Compound	Space group	System	experiment	Theory	Remark	Result
GeNiPdSi	P2_1	Pt dopant on a Ni site (PtNi), 1 out of 8	-	DFT-PBEsol	-	density of states within about 0.4 eV of the Fermi energy 0.333 states/eV per atom
N5Ti4Zr	I4/m	vanadium dopant on a Ti site, 1 out of 16	-	DFT-r2SCAN	doubtful: it includes the strain energy of another functional's geometry	substitution energy E_sub 1.63 eV
HfN2Zr	R-3m	neutral N vacancy (VN), 28 atoms per supercell	-	DFT-r2SCAN	-	density of states within about 0.4 eV of the Fermi energy 0.324 states/eV per atom
Cd4HgS5	I-4m2	(100) surface plane, 8.4 Å thin film	-	DFT-PBE	-	calculated E_gap 1.36 eV
SnSTe	P3m1	sheet, 3 layers	-	vdW-DF-cx	-	density of states within about 0.2 eV of the Fermi energy 0.367 states/eV per atom
AlAsIn2P2	Cm	-	-	DFT-PBE	-	formation energy from the elements -0.36 eV/atom
AlAs5Ga5P	Pm	Zn dopant on a Ga site (ZnGa) (site 1 of 5), 1 out of 10	-	DFT-r2SCAN	doubtful: it includes the strain energy of another functional's geometry	substitution energy E_sub 0.84 eV
S5SeW3	Cm	free-standing 2D crystal, 2-layer slab	-	PBE+D3(BJ)	doubtful	IP 4.93 eV
Ge2SiSn	R3m	(11-20) surface plane, 4.2 Å thick hydrogen-passivated film	-	DFT-PBE	-	calculated direct band gap 1.974 eV
Zn2SSe	R3m	(11-20) surface, 7.9 Å film	-	DFT-PBE	-	CBM depth below vacuum 3.79 eV
In2GaAlAs2P2	P1	Pb substituting for In (site 1 of 4), 1 in 8	-	PET-MAD-S 1.6+D3(BJ) (machine-learned potential)	-	substitution energy E_sub 1.34 eV
InBF4	Pnma	O substituting for F (site 3 of 3), 1 in 16	-	HSE06@PBE	-	calculated largest E_g near the Fermi energy 2.698 eV; calculated HOMO-LUMO gap 1.557 eV; maximum site-projected spin moment 0.276 Bohr magnetons
stishovite (SiO2)	P42/mnm	(100) surface, 8.4 Å film	bulk SiO2 (P42/mnm): optical gap 8.75 eV (single crystal, 290 K, optical absorption threshold)	DFT-PBEsol	-	calculated direct band gap 4.701 eV
Cu2FeGeS4	I-42m	-	ordered moment 3.5 μB (for Fe, give or take 0.3, at 4.2 K, by neutron diffraction, on a powder)	DFT-PBEsol	not the ground state	density of states within about 0.4 eV of the Fermi energy 0.358 states/eV per atom; spin polarisation near the Fermi level -53.31 %; maximum site-projected spin moment 3.097 Bohr magnetons
Zr2N	P42/mnm	-	-	DFT-PBEsol	-	formation energy from the elements -1.41 eV/atom
FeB-type titanium monosilicide	Pnma	(100) surface plane, 12.9 Å thin film	-	MACE-MPA-0 (machine-learned potential)	-	specific surface energy 2.30 J/m^2
O4SnTi	Cmmm	(010) surface plane, 10.0 Å thin film	-	DFT (LDA)	-	CBM depth below vacuum 5.91 eV
AlAs2In2P	Cm	-	-	DFT (LDA)	without LO-TO splitting	highest-frequency Γ mode without LO–TO splitting 416 1/cm
CdSO4	Cmcm	-	CdSO4 (Pmn21): formation enthalpy -935 kJ/mol (298 K)	MACE-MPA-0 (machine-learned potential)	-	formation energy from the elements -1.54 eV/atom
SnOS	P213	(001) surface, 5.7 Å film	-	DFT-PBE	doubtful: it includes the strain energy of another functional's geometry	specific surface energy 0.12 J/m^2
Nb5CN4	I4/m	(001) surface, 6.6 Å film	-	DFT-r2SCAN	-	density of states within about 0.2 eV of the Fermi energy 0.578 states/eV per atom
rhombohedral lanthanum gallium oxide	-	Zn dopant on a Ga site (ZnGa), 1 out of 6	-	DFT-PBE	-	length of lattice vector a 5.617 Å; c-axis length 13.46 Å; mean distance between the dopant and its 6 nearest neighbours 2.053 Å; change in average atomic volume 0.681 %
F2TaTe	P4/mmm	Br dopant on a Te site (BrTe), 1 out of 8	-	DFT-PBEsol	-	length of lattice vector a 4.055 Å; c-axis length 5.301 Å; mean distance between the dopant and its 2 nearest neighbours 2.684 Å; change in average atomic volume -0.490 %
Al2As3In2P	Pmm2	-	-	DFT-PBEsol	-	shear modulus (VRH average) 33.73 GPa; E_Hill 86.63 GPa; isotropic Poisson ratio (VRH) 0.284; empirical Vickers hardness estimate 5.094 GPa; polycrystalline P-wave velocity 4.966 km/s; polycrystalline transverse sound velocity 2.728 km/s
SnGeSi2O8	C2	neutral O interstitial, 24-atom cell, from the pure elements	-	MACE-MPA-0 (machine-learned potential)	-	ΔE_f 1.53 eV
Al4Cu3Ni	Pmmm	neutral Cu vacancy (VCu) (14-fold site), 32 atoms per supercell	-	DFT-PBEsol	-	avg. 1NN radial relaxation around the defect (+ outward, − inward) -0.036 Å; maximum host-atom displacement Δr_max 0.125 Å
SnPbSSe	R3m	neutral Sn vacancy, 28-atom cell, from the pure elements	-	PET-OMAD-S (machine-learned potential)	-	ΔE_f 0.93 eV
iron diantimonide	-	(001)-oriented slab, t ≈ 8 Å, outermost Fe atoms replaced with Cr	-	AM05	-	vacuum work function 3.90 eV
akimotoite (magnesium metasilicate)	-	-	formation enthalpy -1490 kJ/mol (ilmenite, 298 K)	RPBE	doubtful: it includes the strain energy of another functional's geometry	formation energy from the elements -2.51 eV/atom
AlGa3In2Sb6	Cm	-	-	PET-OMat-S (machine-learned potential)	-	bulk elastic modulus 41 GPa
Ni2GaAs	Pmn21	(100) surface, 6.9 Å film	-	DFT-PBE	-	vacuum work function 4.65 eV
NbSe2Te2W	P-6m2	Br dopant on a Se site (BrSe), 1 out of 8	-	DFT (LDA)	-	density of states within about 0.4 eV of the Fermi energy 0.605 states/eV per atom